We ran DFT (r2SCAN) on tetragonal YMnCo$_4$ (I$\bar{4}$m2) and found that its volume is 14.0 Å3/atom.

When orthorhombic zinc germanium nitride (ZnGeN$_2$) (Pmc2$_1$) is calculated with hybrid DFT (HSE06), the volume is 11.3 Å3/atom. Experiment gives ZnGeN2 (Pna21) a volume of 11.40 Å³/atom (diffraction).

We ran r2SCAN+D4 on GeSiAs2 (P3m1) and found that its volume is 23.6 Å3/atom.

When tetragonal BaIr$_2$B$_2$ (I4/mmm) is calculated with DFT (r2SCAN), the volume is 17.8 Å3/atom.

We ran DFT (r2SCAN) on MgGa6SiO12 (R-3) and found that its volume is 9.7 Å3/atom.

We ran DFT (PBEsol) on full-Heusler ScPd$_2$Sn and found that its volume is 17.1 Å3/atom. In experiments on it, the volume is 17.19 Å³/atom (diffraction).

When orthorhombic ordered LiIn$_{0.5}$Al$_{0.5}$ (Pmma) is calculated with DFT (r2SCAN), the volume is 17.8 Å3/atom.

We ran DFT (r2SCAN) on trigonal LiCaMgAsTe (P3m1) and found that its volume is 24.7 Å3/atom.